DFT results

At the r²SCAN+SOC level, YNi2B2 [Fddd] (+1% uniaxial strain along [001]) shows a theoretical band-gap energy of 0.00 eV.
At the WC level, U2NiZnSn2 [P-6m2] shows a theoretical band-gap energy of 0.00 eV.
According to optB86b-vdW, tetragonal Al<sub>8</sub>Nb [I4/mmm, no. 139] has a theoretical band-gap energy of 0.00 eV.
At the DFT-PBEsol level, orthorhombic Sn<sub>3</sub>AlZn<sub>4</sub>Ca<sub>2</sub> [C222, no. 21] shows a theoretical band-gap energy of 0.00 eV.
According to DFT-r2SCAN, rhombohedral Mo<sub>5</sub>Al<sub>2</sub> [R-3m, no. 166] has a theoretical band-gap energy of 0.00 eV.
At the DFT-r2SCAN level, orthorhombic IrCoTa<sub>2</sub>Ge<sub>2</sub> [Pmc2<sub>1</sub>, no. 26] shows a theoretical band-gap energy of 0.00 eV.
At the DFT-r2SCAN level, cubic copper(I) hexafluoroantimonate [Fm-3m, no. 225] shows a theoretical band-gap energy of 0.00 eV.
At the DFT-r2SCAN level, rhombohedral GaLaB<sub>2</sub>O<sub>6</sub> [R-3, no. 148] shows a theoretical band-gap energy of 5.12 eV.
At the DFT-HSE06 level, orthorhombic ordered Sn<sub>0.1</sub>Ge<sub>0.3</sub>Si<sub>0.6</sub> [Imm2, no. 44] (+0.75% shear strain between [001] and [010]) shows a theoretical band-gap energy of 0.71 eV.
In experiments on Pb3Sr (Pm-3m), the band gap is 0 eV (a metal, no gap). At the DFT (LDA) level, rhombohedral Pb<sub>3</sub>Sr [R-3m, no. 166] shows a theoretical band-gap energy of 0.00 eV.
According to DSH, monoclinic NaO<sub>2</sub>Br [C2/c, no. 15] has a theoretical band-gap energy of 5.10 eV.
According to HSE12+SOC, CrNb3C2N2 [P3m1] has a theoretical band-gap energy of 0.00 eV.
According to MS1, tetragonal Sn<sub>3</sub>Cu<sub>2</sub>In<sub>2</sub> [I4/mmm, no. 139] (on the lattice of In2Au2Sn3) has a theoretical band-gap energy of 0.00 eV.
At the DD-RSH-CAM level, orthorhombic aluminium vanadate [Cmcm, no. 63] shows a theoretical band-gap energy of 6.32 eV.
In experiments on Si3N4 (Fd-3m), the band gap is 4.8 eV (cubic spinel, powder, soft X-ray absorption and emission spectroscopy). According to LAK, gamma-Si3N4 [Fd-3m] has a theoretical band-gap energy of 4.48 eV.
According to DFT-HSE06, tetragonal Ru<sub>2</sub>BaSiP [I4mm, no. 107] (-2% uniaxial strain along [001]) has a theoretical band-gap energy of 0.00 eV.
According to DFT (LDA), CuPbS3 [P21/m] has a theoretical band-gap energy of 0.00 eV.
According to evGW0@r²SCAN, triclinic C<sub>16</sub>H<sub>2</sub>Br<sub>2</sub>F<sub>10</sub>N<sub>4</sub> [P-1, no. 2] (at 2 GPa) has a theoretical band-gap energy of 4.39 eV.
According to DFT-HSE06, tetragonal BiScMg [P4/nmm, no. 129] has a theoretical band-gap energy of 0.00 eV.
According to r²SCAN0, orthorhombic GaIn<sub>3</sub>P<sub>2</sub>As<sub>2</sub> [Cmm2, no. 35] has a theoretical band-gap energy of 1.89 eV.
At the PBEsol+DMFT level, trigonal NiFeS [P-3m1, no. 164] shows a theoretical band-gap energy of 0.00 eV.
At the HSE12 level, MgCdCu3Sn [P63mc] shows a theoretical band-gap energy of 0.00 eV.
At the DFT-HSE06 level, orthorhombic AgV<sub>5</sub>C<sub>2</sub> [Immm, no. 71] shows a theoretical band-gap energy of 0.00 eV.
According to DFT-HSE06, monoclinic MnFe<sub>2</sub> [C2/m, no. 12] (-1.5% uniaxial strain along [010]) has a theoretical band-gap energy of 0.00 eV.
According to DFT-PBEsol, orthorhombic CoHfGe [Pnma, no. 62] (+2.4% biaxial strain in the (001) plane) has a theoretical band-gap energy of 0.00 eV.
At the DFT-HSE06 level, Ni2CuIn [Fm-3m] shows a theoretical band-gap energy of 0.00 eV.
According to BEEF-vdW, CsCl-type TiPt (at 16 GPa) has a theoretical band-gap energy of 0.00 eV.
At the DFT-PBEsol level, tetragonal In<sub>5</sub>GeS<sub>4</sub> [I4/m, no. 87] (on the lattice of Sc5GeS4) shows a theoretical band-gap energy of 0.00 eV.
According to DFT (LDA), LuAuAg [I4mm] has a theoretical band-gap energy of 0.00 eV.
At the DFT (LDA) level, Zr4FeNiSb2 [Pm] shows a theoretical band-gap energy of 0.00 eV.
According to AM05, rhombohedral Pb<sub>4</sub>Mg<sub>3</sub>S<sub>3</sub>Se<sub>4</sub> [R3m, no. 160] (+3.38% shear strain between [11-20] and [0001]) has a theoretical band-gap energy of 0.31 eV.
Experimentally, unstrained Cr3C2 (Pnma) has a band gap of 0 eV (metallic, no gap). At the HSE12 level, orthorhombic chrome carbide [Cmcm, no. 63] (+1.2% uniaxial strain along [010]) shows a theoretical band-gap energy of 0.00 eV.